First-principles data

1. AlBaGe (P$\bar{6}$m2, #187): WC lowest Γ-point phonon frequency excluding acoustic modes (imaginary reported as negative) 53.74 cm-1
2. AgAuBr$_5$ (C2/m, #12), biaxially strained by +1.6% in the (100) plane, cell otherwise fixed: r2SCAN+D3(BJ) average DOS within approximately ±0.2 eV of the Fermi level 0.359 states/eV per atom, E$_{strained}$ − E$_{unstrained}$ 2.981 meV/atom, avg. in-plane stress (+ = tension) 0.914 GPa
3. GeIrF$_6$ (P$\bar{3}$, #147): PBEsol (remark: doubtful: the cells may differ in a second way, such as a distortion that only some of them made, so their differences needn't come from the stated change) ΔE relative to the R$\bar{3}$ configuration -67.67 meV/atom
4. Ni2CuSn (Fm-3m): PBEsol+DMFT largest local d moment surviving at long times in the paramagnet 0.056 Bohr magnetons, largest instantaneous d-shell magnetic moment 0.932 Bohr magnetons, quasiparticle mass renormalisation 1.271
5. B$_2$Al$_5$As$_4$P$_3$ (R3m, #160): PBEsol hole effective mass (harmonic mean over directions) 0.331 m_e
6. PtNi (P2/m, #10), uniaxial strain ∥ [001]: +1%: HSE06 average DOS within approximately ±0.4 eV of the Fermi level 0.340 states/eV per atom, spin polarization near E$_F$ -20.23 %, largest local spin magnetic moment μ$_{spin}$ 1.288 Bohr magnetons; vs experiment: unstrained Ni0.5Pt0.5 (alloy, Fm-3m): ordered moment = 0.28 μB (for Ni, magnetic diffuse neutron scattering)
7. BeCu2GeS4 (Ama2): PBEsol (remark: doubtful: it relaxed to a cell whose proportions differ from the given one's by over 8%) median optical transition energy 4.439 eV, ΔE relative to the I$\bar{4}$ configuration 29.98 meV/atom, hole effective mass (harmonic mean over directions) 0.392 m_e
8. LiH (Fm-3m): LDA incompressibility 41 GPa; vs experiment: bulk modulus = 32.4 GPa
9. B$_7$N$_2$P$_3$As$_2$ (R3m, #160): r²SCAN formation energy from the elements -0.1 eV/atom
10. RuCaSrBaO$_6$ (F$\bar{4}$3m, #216): HSE06 (remark: not the ground state) theoretical band gap 0.0 eV
11. SnBa$_2$STe$_2$Se (Immm, #71): PBEsol atomic volume 33 A^3/atom
12. VZr5C6 (C2/m), on the lattice of HfZr5C6: PBEsol+DMFT theoretical band gap 0.0 eV
13. CoLaAs (I4$_1$md, #109), lattice parameters set to LaPtAs values: LDA average DOS within approximately ±0.2 eV of the Fermi level 1.057 states/eV per atom, spin polarization near E$_F$ -32.55 %, largest local spin magnetic moment μ$_{spin}$ 0.532 Bohr magnetons
14. Al$_3$In$_4$P$_4$As$_3$ (R3m, #160), at a pressure of 1.5 GPa: r²SCAN lattice parameter a 4.075 Å, c lattice constant 69.98 Å, crystal density 4.399 g/cm^3, ⟨d$_{NN}$⟩ 2.443 Å, shortest In–neighbor distance in the first coordination shell 2.517 Å, maximum distance from In to its first-shell neighbors 2.626 Å
15. InGeSb (Cm): PBEsol formation energy from the elements 0.1 eV/atom
16. GaCrBr$_2$F (P4/mmm, #123), non-spin-polarized: LDA (remark: doubtful: it includes the strain energy of another functional's geometry) energy referenced to the state obtained from a ferromagnetic (FM) initial guess 1361 meV per Cr atom